First-principles data

## β-divanadium pentoxide, start: r²SCAN
G0W0 from r²SCAN results
lowest direct r2SCAN+G0W0 bandgap: 3.13 eV
smallest vertical gap minus band gap by single-shot GW on r2SCAN orbitals: 0.28 eV
experimental value: V2O5 (Pmmn): smallest direct gap 2.3 eV (powder, diffuse reflectance)